First-principles data

orthorhombic RuIr2ZnGa2Ge2 (space group Pnn2, #34) | r2SCAN | mean atomic volume 15.0 Å^3/atom
orthorhombic ordered SnTe0.5S0.5 (space group Pmn21, #31) | HSE06 | mean atomic volume 29.4 Å^3/atom
rhombohedral lanthanum silver titanium oxide LaAgTi2O6 (space group R32, #155) | r2SCAN | mean atomic volume 11.7 Å^3/atom
Lu3BiMo2O12 (space group P21/c) | r2SCAN+U | mean atomic volume 12.3 Å^3/atom
orthorhombic yttrium titanium tantalum oxide (YTiTaO6) (space group Pna21, #33) | r2SCAN | mean atomic volume 11.7 Å^3/atom
rhombohedral lithium molybdenum oxide LiMoO3 (space group R3c, #161) | r2SCAN | mean atomic volume 10.2 Å^3/atom
monoclinic thorium vanadium nitride ThVN3 (space group C2/c, #15) | r2SCAN | mean atomic volume 14.6 Å^3/atom
tetragonal lithium nickel hydride LiNi4H5 (space group I4/m, #87) | r2SCAN | mean atomic volume 6.3 Å^3/atom
trigonal CsAu3SnSi2Te6 (space group P3, #143) | r2SCAN+rVV10 | mean atomic volume 33.7 Å^3/atom
TiNb2MoB4C2 (space group R3m) | PBEsol | mean atomic volume 9.5 Å^3/atom
hexagonal scandium tin nitride Sc2SnN (space group P63/mmc, #194) | r2SCAN | mean atomic volume 16.9 Å^3/atom
monoclinic InGe2P (space group Cm, #8) | r2SCAN+rVV10 | mean atomic volume 24.9 Å^3/atom
cubic iridium zinc boride Ir6Zn2B (space group Fm-3m, #225) | r2SCAN | mean atomic volume 13.6 Å^3/atom
monoclinic calcium magnesium tantalum nitride Ca3MgTa2N6 (space group C2/m, #12) | HSEsol | mean atomic volume 11.9 Å^3/atom
trigonal Zr4N3Cl2 (space group P-3m1, #164) | r2SCAN+D4 | mean atomic volume 15.1 Å^3/atom
tetragonal Pd-Au compound PdAu (space group I41/amd, #141) | r2SCAN | mean atomic volume 16.2 Å^3/atom
trigonal CuGe3SbSe5 (space group P3m1, #156) | HSE06 | mean atomic volume 22.9 Å^3/atom
RhAsSe (space group Pbca) | r2SCAN+rVV10 | mean atomic volume 17.8 Å^3/atom
tetragonal thallium lead telluride Tl4PbTe3 (space group I4/mcm, #140) | r2SCAN+rVV10 | mean atomic volume 32.3 Å^3/atom; vs experiment: volume = 31.96 Å³/atom (diffraction)
orthorhombic ordered ZnZr0.5Ti0.5N2 (space group Pmc21, #26) | r2SCAN | mean atomic volume 12.7 Å^3/atom
trigonal iron beryllium silicide Fe2BeSi3 (space group P-3m1, #164) | r2SCAN | mean atomic volume 10.1 Å^3/atom
Ba2SrLaZr2Ti2N8 (space group P4mm) | r2SCAN+rVV10 | mean atomic volume 16.0 Å^3/atom
NaYCd2Te2Se2 (space group R-3m) | r2SCAN+rVV10 | mean atomic volume 30.2 Å^3/atom
orthorhombic K-Au compound K2Au3 (space group Immm, #71) | PBEsol | mean atomic volume 26.4 Å^3/atom; vs experiment: volume = 27.04 Å³/atom (diffraction)